First-principles data

We ran BEEF-vdW on rhombohedral Sn4SiGe5 (#160) and found that its average volume per atom is 29.0 Å^3/atom.
When FeIn (P6/mmm) is calculated with SevenNet-0 (machine-learned potential), the average volume per atom is 19.0 Å^3/atom.
When Pb4CdS3Se2 (I4mm) is calculated with r²SCAN+SOC, the average volume per atom is 26.6 Å^3/atom.
When tetragonal Al2SnSe (#122) is calculated with r²SCAN+D3(BJ), the average volume per atom is 26.5 Å^3/atom.
When NaCdIrH6 (F-43m) (at 7.5 GPa) is calculated with HISS+SOC, the average volume per atom is 8.4 Å^3/atom.
When In4GaPAs4 (Imm2) is calculated with DFT-r2SCAN, the average volume per atom is 26.7 Å^3/atom.
We ran HSEsol on MgZnGa (P63/mmc) and found that its average volume per atom is 17.4 Å^3/atom.
We ran DFT-PBEsol on monoclinic K5H3F2 (#12) and found that its average volume per atom is 20.4 Å^3/atom.
We ran DFT-r2SCAN on cubic Si4C3Ge (#215) (-3% equibiaxial strain in (001)) and found that its average volume per atom is 12.1 Å^3/atom.
When orthorhombic Ba6Sr2MgCa3 (#44) (+1.5% uniaxial deformation along [100]) is calculated with DFT-PBEsol, the average volume per atom is 48.4 Å^3/atom.
When CaPbC4N4S4 (C2) is calculated with DFT-HSE06, the average volume per atom is 18.7 Å^3/atom.
We ran DFT-PBEsol on rhombohedral CdSiBr6 (#148) and found that its average volume per atom is 26.4 Å^3/atom.
When tetragonal TiVZn4 (#123) is calculated with r²SCAN+SOC, the average volume per atom is 14.1 Å^3/atom.
When trigonal TiMoGeC3 (#156) (-1.6% equibiaxial strain in (0001)) is calculated with PET-MAD-S 1.6 (machine-learned potential), the average volume per atom is 12.4 Å^3/atom.
We ran MACE-MPA-0 (machine-learned potential) on monoclinic Sr2PbSnO6 (#14) (at 4 GPa) and found that its average volume per atom is 14.1 Å^3/atom.
We ran PET-MAD-S 1.6 (machine-learned potential) on tetragonal KBe4As3 (#123) and found that its average volume per atom is 17.3 Å^3/atom.
When monoclinic MnSnS4 (#10) is calculated with rVV10, the average volume per atom is 20.7 Å^3/atom.
When monoclinic Pb2HgS3 (#12) is calculated with DFT-HSE06, the average volume per atom is 26.0 Å^3/atom.
We ran MACE-MPA-0 (machine-learned potential) on In2AlGaTe4 (I-42m) and found that its average volume per atom is 33.0 Å^3/atom.
When tetragonal Zn2STe (#115) (-1.6% uniaxial deformation along [001]) is calculated with Stillinger-Weber (force field), the average volume per atom is 24.1 Å^3/atom.
We ran DFT-HSE06 on infinite-layer SrCuO2 (P4/mmm) and found that its average volume per atom is 13.2 Å^3/atom.
When cubic SrF2 (Fm-3m) is calculated with DFT-HSE06, the average volume per atom is 16.4 Å^3/atom. Experimentally, SrF2 (Fm-3m) has a volume of 16.26 Å³/atom (diffraction).
We ran DFT-r2SCAN on BaYAgSe3 (Cmcm) and found that its average volume per atom is 27.2 Å^3/atom. Experiment gives it a volume of 26.36 Å³/atom (diffraction).
When Y2C3N6 (C2/m) (-4.5% biaxial strain in the (001) plane) is calculated with DFT (LDA), the average volume per atom is 11.2 Å^3/atom.